DFT results

We ran DFT (r2SCAN) on NiSc [Pm-3m] (+1.5% biaxial strain in the (001) plane) and found that its density is 5.426 g/cm³, its mean distance to the nearest neighbour is 2.742 Å, its shortest distance from Sc to its first shell of neighbours is 2.742 Å, its longest distance from Sc to its first shell of neighbours is 2.742 Å and its strain normal to the (001) plane is -1.556 %.
We ran DFT (r2SCAN) on Si2NbTa2C5 [Imm2] and found that its density is 9.291 g/cm³, its mean distance to the nearest neighbour is 2.080 Å, its lattice constant a is 3.029 Å, its lattice constant b is 4.371 Å, its lattice constant c is 15.42 Å and its mean distance from the Si site to its 6 nearest neighbours is 2.093 Å.
We ran DFT-PBEsol on monoclinic In4GaAlN6 [Cm] and found that its density is 6.405 g/cm³, its mean distance to the nearest neighbour is 2.043 Å, its lattice constant a is 14.88 Å, its lattice constant b is 3.383 Å, its lattice constant c is 6.769 Å and its β of the conventional cell is 103.1 °.
When MoSeTe [P-6m2] is calculated with PBE+D3(BJ), the density is 7.668 g/cm³, the mean distance to the nearest neighbour is 2.624 Å, the lattice constant a is 3.384 Å, the lattice constant c is 13.21 Å and the mean distance from the Mo site to its 6 nearest neighbours is 2.624 Å.
We ran DFT-PBEsol on trigonal B2AlP3 [P3m1] and found that its density is 2.768 g/cm³, its mean distance to the nearest neighbour is 2.050 Å, its lattice constant a is 3.362 Å, its lattice constant c is 17.34 Å and its mean distance from the P site to its first shell of neighbours is 2.071 Å.
We ran DFT (LDA) on TiHf2TaO8 [Pmmm] and found that its density is 8.581 g/cm³, its mean distance to the nearest neighbour is 2.004 Å, its lattice constant a is 3.090 Å, its lattice constant b is 6.653 Å, its lattice constant c is 6.719 Å and its mean distance from the Ta site to its 6 nearest neighbours is 2.006 Å.
When CsCl-type FeCo is calculated with DFT-PBE, the density is 8.308 g/cm³, the mean distance to the nearest neighbour is 2.461 Å, the lattice constant a is 2.841 Å and the mean distance from the Fe site to its 8 nearest neighbours is 2.461 Å. In the lab, FeCo (Pm-3m) shows a density of 8.23 g/cm³ (wairauite, calculated from X-ray cell) and a = 2.855 Å (CsCl type (B2)).
When zinc-blende GaAs [F-43m] is calculated with DFT-PBEsol, the density is 5.288 g/cm³, the mean distance to the nearest neighbour is 2.453 Å, the lattice constant a is 5.664 Å and the mean distance from the As site to its 4 nearest neighbours is 2.453 Å. Experimentally, it has a density of 5.34 g/cm³ (single crystal) and a = 5.653 Å (zincblende, 300 K).
We ran DFT-PBEsol on Cs2SnI6 [Fm-3m] and found that its density is 4.937 g/cm³, its mean distance to the nearest neighbour is 3.140 Å, its lattice constant a is 11.55 Å and its mean distance from the Sn site to its 6 nearest neighbours is 2.870 Å. Experimentally, it has a = 11.67 Å.
We ran DFT-PBEsol on AsTe [Fm-3m] (-0.5% biaxial strain in the (001) plane) and found that its density is 6.771 g/cm³, its mean distance to the nearest neighbour is 2.911 Å, its shortest distance from Te to its first shell of neighbours is 2.911 Å, its longest distance from Te to its first shell of neighbours is 2.931 Å and its strain normal to the (001) plane is 0.212 %.
We ran DFT-PBEsol on cubic InBaH3 [Pm-3m] and found that its density is 5.546 g/cm³, its mean distance to the nearest neighbour is 2.297 Å, its lattice constant a is 4.243 Å and its mean distance from the In site to its 6 nearest neighbours is 2.122 Å.
When monoclinic RuIrCu4Al6 [P2/m] is calculated with DFT-PBEsol, the density is 7.012 g/cm³, the mean distance to the nearest neighbour is 2.495 Å, the lattice constant a is 4.978 Å, the lattice constant b is 4.695 Å, the lattice constant c is 7.187 Å and the β of the conventional cell is 90.02 °.
When hexagonal ordered Si0.5Ge0.5 [P63/mmc] is calculated with DFT (r2SCAN), the density is 4.704 g/cm³, the mean distance to the nearest neighbour is 2.611 Å, the lattice constant a is 3.745 Å, the lattice constant c is 5.855 Å and the shortest distance from Si to another atom is 2.611 Å.
We ran DFT-PBEsol on pyrite-type ruthenium(IV) oxide (under 3 GPa pressure) and found that its density is 7.971 g/cm³, its mean distance to the nearest neighbour is 1.967 Å and its shortest distance from Ru to another atom is 1.967 Å. As measured, RuO2 (tetragonal, P42/mnm) at ambient pressure has a density of 6.97 g/cm³ (relative density).
We ran DFT-PBE on trigonal Pb3ZrHf2O9 [P-3m1] and found that its density is 9.299 g/cm³, its mean distance to the nearest neighbour is 2.238 Å, its lattice constant a is 5.890 Å, its lattice constant c is 7.214 Å and its mean distance from the Hf site to its 6 nearest neighbours is 2.076 Å.
We ran DFT-PBE on FeGe2 [P4/mmm] and found that its density is 7.549 g/cm³, its mean distance to the nearest neighbour is 2.492 Å, its lattice constant a is 2.858 Å, its lattice constant c is 5.417 Å and its mean distance from the Ge site to its 5 nearest neighbours is 2.494 Å. Measurements on FeGe2 (tetragonal, I4/mcm) find a density of 7.7 g/cm³.